Q: What does HSE06@PBE give for dilithium metasilicate (Cmc2₁)?
A: The theoretical energy gap is 7.07 eV.

Task: estimate the GW (G0W0 from PBEsol) result for rhombohedral perovskite lanthanum aluminium oxide.
Answer: theoretical energy gap 5.95 eV
Measurements on LaAlO3 (R-3c) find a band gap of 5.6 eV (single crystal, optical measurement).

Task: estimate the LDA result for Pd₂TaHfSi₄ (Pm) (+2% biaxial strain in (100), no Poisson relaxation).
Answer: theoretical energy gap 0.00 eV

Q: What does revPBE give for MgTe₃ (P-42₁m)?
A: The theoretical energy gap is 0.56 eV.

Q: What does AM05 give for magnesium monoxide?
A: The theoretical energy gap is 4.39 eV.
In the lab, it shows a band gap of 7.8 eV.

Task: estimate the GW (G0W0 from PBE) result for HfGeSi2O8 (Pm).
Answer: theoretical energy gap 3.97 eV

Q: What does PBEsol give for NbTi₉ (P-6m2) (+1.5% strain applied along the [0001] axis)?
A: The theoretical energy gap is 0.00 eV.
Experiment gives unstrained Nb0.1Ti0.9 (alloy) a band gap of 0 eV (a metal, no gap).

Q: What does rev-vdW-DF2 give for 1T-SnSe2 (P-3m1)?
A: The theoretical energy gap is 0.25 eV.
As measured, it has an optical gap of 1.21 eV (300 K, piezoreflectance).

Task: estimate the r2SCAN result for PbGaCo₄Mn₂ (R-3m).
Answer: theoretical energy gap 0.00 eV

Q: What does HSE03 give for Hg₂SeTe (P-4m2)?
A: The theoretical energy gap is 0.00 eV.

Task: estimate the PW91 result for Nb₂ZrHfO₈ (Pmm2) (+1% isotropic strain within the (001) plane).
Answer: theoretical energy gap 0.00 eV

Q: What does LAK give for Pd₄HfTe₅Se₅ (P3m1)?
A: The theoretical energy gap is 0.00 eV.

Task: estimate the LAK result for Ta₃Ge₄Si₂ (C2).
Answer: theoretical energy gap 0.00 eV

Q: What does LDA give for W3GeSi5 (Cm) (+3% uniaxial strain along [010])?
A: The theoretical energy gap is 0.00 eV.

Task: estimate the r2SCAN result for Pt4GeSi (Pmmn) (on the lattice of Ni4GeSi).
Answer: theoretical energy gap 0.00 eV

Task: estimate the PBE0 result for Pb₂SeTe (Cm).
Answer: theoretical energy gap 1.43 eV
As measured, PbSe0.5Te0.5 (alloy, Fm-3m) has a band gap of 0.3 eV (300 K, optical gap).

Task: estimate the HSEsol result for PtSnHfSe₆ (P3m1) (+2% strain applied along the [1-100] axis) (remark: doubtful: the step to a band edge, which was taken from another method's bands, may not hold here).
Answer: theoretical energy gap 0.17 eV

Task: estimate the HSE06@PBE result for Sn₂CaBaO₆ (Imm2).
Answer: theoretical energy gap 3.21 eV

Q: What does LDA give for PbSi4C5 (R3m) (-1.2% biaxial strain in the (0001) plane)?
A: The theoretical energy gap is 0.27 eV.

Q: What does PBE+rVV10L give for MoWN₂ (P-3m1)?
A: The theoretical energy gap is 0.00 eV.

Q: What does PBE give for a sheet of YCI (+3% uniaxial strain along a shortest lattice vector, other dimensions held)?
A: The theoretical energy gap is 0.00 eV.

Task: estimate the PBEsol result for WZrSi₄ (C2/m).
Answer: theoretical energy gap 0.00 eV

Q: What does HSE06@PBE give for a sheet of PtS2?
A: The theoretical energy gap is 2.68 eV.

Task: estimate the PBEsol+SOC result for TiZrSi₂ (Pmc2₁).
Answer: theoretical energy gap 0.00 eV

Q: What does PBEsol give for SnSi₇ (P-43m) (remark: doubtful: the gap is so narrow that the bands may be crossed or inverted)?
A: The theoretical energy gap is 0.09 eV.

Q: What does PW91 give for MoSeTe (P-6m2) (+3.6% biaxial strain in (0001), no Poisson relaxation)?
A: The theoretical energy gap is 0.17 eV.

Q: What does r2SCAN give for Sc5Ga2N7 (R-3m)?
A: The theoretical energy gap is 1.01 eV.

Task: estimate the WC result for a nanosheet of PtSnS₂Se₂.
Answer: theoretical energy gap 1.28 eV

Task: estimate the PBEsol result for fluorite-type In₂Pt (-1% isotropic strain within the (001) plane).
Answer: theoretical energy gap 0.00 eV

Q: What does r2SCAN give for Nb₂HfO₆ (C222)?
A: The theoretical energy gap is 0.00 eV.

Task: estimate the PBE+D3 result for beryllium dichloride (Fm-3m).
Answer: theoretical energy gap 1.93 eV

Task: estimate the PBE result for Ta₂HfZrSi₂ (Amm2) (under 6 GPa).
Answer: theoretical energy gap 0.00 eV